Formula	Space group	System	experiment	Theory	Remark	Result
NaMgAs	P4/nmm	-1.5% [100] uniaxial strain, lateral dimensions fixed	-	mBJ	-	calculated band gap 2.35 eV
SnSi2Ge3	P3m1	+1.6% uniaxial strain along [1-100]	-	PBE+SOC	-	mean density of states in a window of roughly ±0.2 eV centred on E_F 0.028 states/eV per atom
CaTiCo10	P6/mmm	-	-	PBE	doubtful	unit-cell parameter a 4.774 angstrom; cell length c 7.961 angstrom; density ρ 7.159 g cm⁻³; average nearest-neighbor distance ⟨d_NN⟩ 2.460 angstrom; distance from calcium to the closest atom in its first coordination shell 2.756 angstrom; longest Ca–neighbour distance in the first coordination sphere 2.756 angstrom
Na3Bi2	C2/c	+2.4% axial strain in the [100] direction	-	PBEsol	-	longest Na–neighbour distance in the first coordination sphere 4.003 angstrom; average transverse strain -0.695 %
ordered Al0.2Ga0.8	P4/nbm	-	-	AM05	-	atomic volume 18.2 Å3/atom
willemite-II Si3N4	I-43d	+2% uniaxial strain along [001]	-	PBE	-	strain energy 2.868 meV per atom; uniaxial normal stress (compression negative) 4.843 GPa
ordered Mg0.5Zn0.5TiO3	C2/c	-	-	r²SCAN	-	hole eff. mass (directional harmonic avg.) 3.536 m_e
TaHfN	P31m	-	-	LDA	-	mean density of states in a window of roughly ±0.2 eV centred on E_F 0.395 states/eV per atom
PtAgRh3	R3m	-	-	PBE	-	atomic volume 15.1 Å3/atom
rock salt ScN	-	+3% (001) biaxial strain, out-of-plane dimension fixed	unstrained ScN (rock salt, Fm-3m): band gap = 1.2 eV (ARPES)	PBEsol	-	calculated band gap 0.00 eV
YAl2N3	Cmcm	-	-	PBE	without LO-TO splitting	top zone-centre optical mode 761 cm-1
BaSr2Ti3O9	P4/mmm	+0.8% biaxial strain in the (001) plane	-	GLLB-SC	-	calculated smallest direct gap 4.004 eV
ordered CuIn0.5Al0.5O2	C2/m	-1.6% axial strain in the [010] direction	-	LDA	-	atomic volume 11.4 Å3/atom
WMoO6	P21/m	+2% biaxial strain in the (001) plane	-	WC	-	calculated band gap 1.35 eV
anatase-type ZrO2	-	-2.25% axial strain in the [001] direction	unstrained ZrO2 (phase not stated): density = 5.68 g/cm³ (powder, 298 K)	PBEsol	-	unit-cell parameter a 4.030 angstrom; cell length c 10.42 angstrom; density ρ 4.836 g cm⁻³; average nearest-neighbor distance ⟨d_NN⟩ 2.071 angstrom; distance from zirconium to the closest atom in its first coordination shell 2.071 angstrom; longest Zr–neighbour distance in the first coordination sphere 2.127 angstrom
InAl2As3	P3m1	-	-	r²SCAN	-	unit-cell parameter a 4.112 angstrom; cell length c 10.10 angstrom; density ρ 4.421 g cm⁻³; average nearest-neighbor distance ⟨d_NN⟩ 2.481 angstrom; distance from indium to the closest atom in its first coordination shell 2.579 angstrom; longest In–neighbour distance in the first coordination sphere 2.639 angstrom
Y3AlO6	Cm	+2.4% equibiaxial strain in (001)	-	PBEsol	doubtful	hole eff. mass (directional harmonic avg.) 3.362 m_e
4H-SiC	P63mc	-	SiC (R3m): volume = 10.35 Å³/atom (diffraction)	PBEsol	-	atomic volume 10.3 Å3/atom
SiO2	P213	-	a = 7.16 Å (β-cristobalite)	LDA	doubtful	unit-cell parameter a 7.020 angstrom
TaNb3As2P2	Cm	-	-	PET-OMat-S (machine-learned potential)	-	G_H 97.72 GPa; VRH Young's modulus 247.6 GPa; VRH Poisson's ratio 0.267; polycrystalline P-wave velocity 6.115 km/s; transverse sound velocity v_t of the polycrystalline aggregate 3.448 km/s; elastic Debye temperature θ_D 444.5 K
HfNb5N6	R32	-	-	PBEsol	-	atomic volume 10.6 Å3/atom
ordered Al0.5In1.5O3	R3	-2.4% equibiaxial strain in (11-20)	-	PBE	-	calculated smallest direct gap 1.764 eV
Ca3SnI8	P3m1	-	-	LDA	-	formation energy -1.82 eV/atom
CoNbSe4	-	2D form	-	SevenNet-0 (machine-learned potential)	-	formation energy -0.53 eV/atom
NbWAl6	P4/mmm	-	-	PBEsol	without LO-TO splitting	top zone-centre optical mode 371 cm-1
NbW2	I4/mmm	-1.6% biaxial strain in the (001) plane	-	PBE	-	perpendicular strain ε_⊥ along the (001) normal 1.325 %
cinnabar-type HgSe	P3121	+4.5% biaxial strain in the (10-10) plane, other dimensions held	-	r²SCAN+D3(BJ)	-	strain energy 15.35 meV per atom; half-trace of the in-plane stress tensor (compression negative) 1.796 GPa
Co8Ni5B4	Cmmm	-	-	PBE	-	unit-cell parameter a 7.721 angstrom; lattice parameter b 14.81 angstrom; cell length c 2.833 angstrom
ZrReS4	P-6m2	-1% equibiaxial strain in (0001)	-	LDA+SOC	-	mean density of states in a window of roughly ±0.2 eV centred on E_F 0.623 states/eV per atom
FeBi2SnO6	Cm	-	-	PBE	not the ground state	unit-cell parameter a 6.091 angstrom; lattice parameter b 5.923 angstrom; cell length c 8.345 angstrom; density ρ 7.598 g cm⁻³; average nearest-neighbor distance ⟨d_NN⟩ 2.037 angstrom; β (conventional cell) 91.61 °
SrFe2TiO6	R3	-	-	PBEsol	-	atomic volume 11.0 Å3/atom
TiWAl2	Pmmm	shear strain of +2.25% between the [001] and [010] directions	-	PBEsol	-	mean density of states in a window of roughly ±0.2 eV centred on E_F 0.522 states/eV per atom; ⟨v_F⟩ 4.179 10⁵ m/s; strain energy 2.886 meV per atom; shear stress 2.674 GPa